First-principles data

## SrCu2Se2 in P-3m1, (11-20) facet, 10.3 Å thick layer
WC results
remark: doubtful: it includes the strain energy of another functional's geometry
surface energy γ: 0.45 J/m²

## DyAl3 in Pm-3m, (111) surface, 7.3 Å film
PBEsol results
net spin moment: 1.26 μB per atom

## Sc3In5 in Cmmm, substitutional Ga impurity at the In site (site 3 of 3), 1/20 substitution
LDA results
remark: doubtful: it includes the strain energy of another functional's geometry
ΔE_sub: -0.02 eV

## FrY2F7 in Cmmm, neutral Y interstitial, 30-atom host supercell, chemical potentials taken from the elemental phases
r2SCAN results
energy of formation: 4.21 eV

## RhCo2Pt, (100) surface slab, ~7 Å thick, outermost Co replaced by Al
HSE06 results
computed band-gap energy: 0.00 eV

## In2GaAlAs4 in P3m1, Zn substituting for Al, 1 in 4
LDA results
remark: doubtful: it includes the strain energy of another functional's geometry
ΔE_sub: 0.94 eV

## La2Pt3IrSn4 in C222, neutral La vacancy, 30-atom cell
PBEsol results
electronic DOS in a window of about ±0.4 eV centered on the Fermi energy: 0.565 states/eV per atom

## LaPdZn2Si in Imm2
optB88-vdW results
electronic DOS in a window of about ±0.4 eV centered on the Fermi energy: 0.525 states/eV per atom

## TmIr2 in Fd-3m, Zr substituting for Tm, 1 in 8
r2SCAN results
electronic DOS in a window of about ±0.4 eV centered on the Fermi energy: 1.447 states/eV per atom
spin polarisation near the Fermi level: -51.73 %
total magnetic moment per cell: 12.15 μ_B
max. atomic spin moment ms: 1.673 μ_B

## TiCoSi4 in R-3m, (11-20) surface, 7.2 Å film
HSE06 results
remark: doubtful: it includes the strain energy of another functional's geometry
surface energy γ: 1.94 J/m²

## Ti4MoCu3 in P4/mmm
r2SCAN results
electronic DOS in a window of about ±0.4 eV centered on the Fermi energy: 0.862 states/eV per atom
spin polarisation near the Fermi level: 4.74 %
max. atomic spin moment ms: 0.765 μ_B

## AgNCO in P2_1/m, substitutional Co impurity at the Ag site, 1/8 substitution
vdW-DF-cx results
remark: doubtful
computed largest Eg near the Fermi energy: 0.896 eV

## La2Ru2Ir2As3P in C2
OFR2 results
remark: doubtful: it includes the strain energy of another functional's geometry
E_form: -0.85 eV/atom

## Ta3Nb2VC6 in C2/m, (010) facet, 14.0 Å thick layer
r2SCAN results
mean nearest-neighbor separation: 2.137 Å
geometric slab thickness excluding atomic radii: 12.49 Å
minimum interatomic distance: 2.014 Å

## Sn4BiTe5 in I4/m, (110) facet, 7.0 Å thick layer
HSE06 results
electronic DOS in a window of about ±0.2 eV centered on the Fermi energy: 0.302 states/eV per atom

## Cs2AuH5 in I4mm, (100) surface, 9.3 Å film
SevenNet-l3i5 (machine-learned potential) results
surface energy γ: 0.15 J/m²

## Ag2CuPS4 in Aem2
r2SCAN results
computed band-gap energy: 1.48 eV

## In2TeS4 in C2/m
PET-MAD-S 1.6+D3(BJ) (machine-learned potential) results
E_form: -0.55 eV/atom

## HfPtS2Se2 in P3m1, neutral S on the Se site (next to 3 Pt), supercell size: 24 atoms
r2SCAN+D3(BJ) results
computed largest Eg near the Fermi energy: 0.731 eV
computed occupied-unoccupied gap: 0.731 eV

## KGeH3 in Pm, substitutional Sb impurity at the Ge site, 1/6 substitution
PET-OMat-S (machine-learned potential) results
ΔE_sub: 1.49 eV

## W4Mo4SeSTe14 in P1
SCAN+rVV10 results
remark: doubtful: it includes the strain energy of another functional's geometry
mixing energy relative to W2Mo2SeTe7 and W2Mo2STe7 in the Cm structure: -0.341 meV/atom

## Rh8Sn in I4/mmm
r2SCAN results
mean atomic volume: 14.4 Å3/atom

## Hf6PtSe2 in P-62m, (10-10) facet, 6.4 Å thick layer
HSE06 results
computed band-gap energy: 0.00 eV

## Ba2NiOsO6 in Fm-3m
PBEsol results
electronic DOS in a window of about ±0.4 eV centered on the Fermi energy: 0.510 states/eV per atom
spin polarisation near the Fermi level: 35.32 %
max. atomic spin moment ms: 1.599 μ_B
observed: ordered moment = 2.13 μB (for Ni, 5 K, neutron powder diffraction in 45 kOe)